compound, symmetry, system, functional, computed band gap [eV], measured
AlN, F-43m, "+2% uniaxial strain along [001], other dimensions held", PBE0+D4, 5.2, "unstrained AlN (zincblende, F-43m): band gap 5.34 eV"
MnFeBr6, No. 146, ε_biax = +3.6% in the (0001) plane, DFT (PBEsol), 0.0, -
Li2TaSbO6, No. 83, at 6 GPa, HSE06@PBE, 3.6, -
Ru2Co3Au3, No. 99, -, MS2, 0.0, -
nickel monosilicide, No. 59, "+3.6% equibiaxial strain in (010), other strain components zero", SCAN, 0.0, "unstrained NiSi (Pnma): band gap 0 eV (metallic, no gap)"
AlGaO3, R3c, -, RPBE, 3.7, "AlGaO3 (alloy, R-3c): band gap 6.45 eV (film, XPS energy-loss onset)"
cesium strontium bromide, No. 62, -, DFT (PBE), 4.5, -
Rb2AgSbI6, P4/mmm, -, HSE06+D3(BJ), 0.0, -
ordered Mg0.5Zn0.5O, No. 12, uniaxial strain ε = -3.6% along [100], HSE06@PBE, 4.1, "Mg0.5Zn0.5O (alloy, P63mc): band gap 4.5 eV (film)"
Ga2NP, P3m1, -, optB88-vdW, 0.0, -
ordered Cd0.25Hg0.25Zn0.5S, No. 156, "ordering with P3m1 symmetry, 30% of pairs unlike", DFT (r2SCAN), 1.0, -
FeCoB, No. 46, "+1.5% equibiaxial strain in (001), other strain components zero", DFT (PBEsol), 0.0, -
B1 scandium(III) nitride, -, -, DFT (r2SCAN), 0.3, band gap 0.9 eV
Ga3PO7, No. 160, -, hybrid DFT (HSE06), 5.4, -
NbWMo2S8, No. 25, at 6 GPa, DFT-LDA, 0.0, -
ordered Hf0.5Ti0.5O2, No. 12, "+2.4% equibiaxial strain in (001), other strain components zero", DFT (PBE), 2.7, "Hf0.5Ti0.5O2 (orthorhombic, Pbcn): optical gap 3.42 eV (nanostructure, nanocrystalline sputtered film, allowed indirect transition, optical transmission)"
PbSi9, No. 82, -, HSE06@PBE, 1.0, -
Al3As2Sb, I-4m2, +2% biaxial strain in the (001) plane, DFT (r2SCAN), 1.5, -
cubic potassium cadmium trifluoride, No. 221, -, PBEsol0, 5.2, -
HfGe3Si2N8, Pm, -, HSE06@PBE, 3.8, -
cesium triiodogermanate, No. 11, constrained to the RbGeI3 lattice, DFT (PBEsol), 2.1, "unstrained CsGeI3 (R3m): band gap 1.51 eV (20 K, band-edge photoluminescence peak)"
ordered Ba0.5Sr0.5HfO3, No. 44, -, vdW-DF-C09, 3.8, -
Cu3AsS4, Pmn21, +1.5% biaxial strain in the (001) plane, SCAN, 0.0, unstrained Cu3AsS4 (Pmn21): band gap 1.24 eV
MgZn6O7, C2/m, -, PBE0@PBE, 3.8, -